DFT results

At the PET-OMat-S (machine-learned potential) level, Mo₄W₅ (P-3m1, #164) (remark: without LO-TO splitting) shows a maximum zone-center phonon frequency (no LO-TO splitting) of 241 cm⁻¹.

According to BEEF-vdW, GaNbO₄ (gallium niobate) (F-43m, #216) has a VRH Poisson's ratio of 0.413, an aggregate compressional wave velocity V_P of 6.581 km/s, a v_t (polycrystal) of 2.535 km/s and a Debye temperature derived from elastic moduli of 290.2 K.

According to BEEF-vdW, Te2P2S (R-3m) (on the lattice of Te2As2S) has a calculated band gap of 0.2 eV.

At the PET-OMAD-S (machine-learned potential) level, NiAs-type scandium monotelluride shows a Hill-averaged shear modulus G_H of 26.09 GPa, a VRH-averaged elastic modulus E of 68.85 GPa, a C11 of 87.22 GPa, a C12 of 36.04 GPa, a C13 of 67.27 GPa and a C33 of 89.42 GPa.

At the DFT-r2SCAN level, Al₃N₂P (P31m, #157) (at the lattice parameters of Ga₃N₂P) shows a calculated band gap of 1.6 eV.

According to DFT-HSE06, NiAs-type titanium monosulfide (under uniaxial strain of -3.6% in the [1-100] direction, other dimensions fixed) has a lowest zone-center optical phonon frequency (negative if imaginary) of 265.5 cm⁻¹.

At the DFT (LDA) level, Pb₃Sn₃Se₄S₂ (P1, #1) (remark: doubtful: the gap is so narrow that the bands may be inverted) shows a conduction-band effective mass of 0.23 m0.

At the DFT-HSE06 level, Ag₂AlGaS₃Te (P1, #1) shows an E_mix (ref. Ag₂Al₂S₃Te and Ag₂Ga₂S₃Te, both C2) of 0.402 meV atom⁻¹.

At the DFT-PBEsol level, ZrAgGe₂ (P4/nmm, #129) shows a Hill-averaged shear modulus G_H of 69.01 GPa, a VRH-averaged elastic modulus E of 174.2 GPa, a C11 of 202.5 GPa, a C12 of 102.0 GPa, a C13 of 80.02 GPa and a C33 of 175.6 GPa.

According to DFT-PBEsol, BaGaSi (P-6m2) has an E_form of -0.5 eV/atom.

According to DFT-r2SCAN, AgAl₄ (R-3m, #166) (uniaxial strain ∥ [11-20]: -1%) has a calculated band gap of 0.0 eV.

According to revTPSS, Hg₂Cd₂S₃Te (R3m, #160) (remark: doubtful: it includes the strain energy of another functional's geometry) has an E_form of -0.3 eV/atom.

At the PET-OMAD-S (machine-learned potential) level, epsilon-indium sulfide shows a V/N of 22 A^3/atom. Measurements on In2S3 (R-3c) find a volume of 21.83 Å³/atom (diffraction).

At the DFT-PBEsol level, B₂NSb (R3m, #160) shows a mean density of states in a window of roughly ±0.2 eV centred on E_F of 0.160 states/eV per atom.

At the DFT (LDA) level, Sr4Zn (I4/mmm) shows a mean density of states in a window of roughly ±0.2 eV centred on E_F of 0.948 states/eV per atom.

According to DFT-HSE06, Cd₂Sn₃O₈ (C2/m, #12) (remark: without LO-TO splitting) has a maximum zone-center phonon frequency (no LO-TO splitting) of 668 cm⁻¹.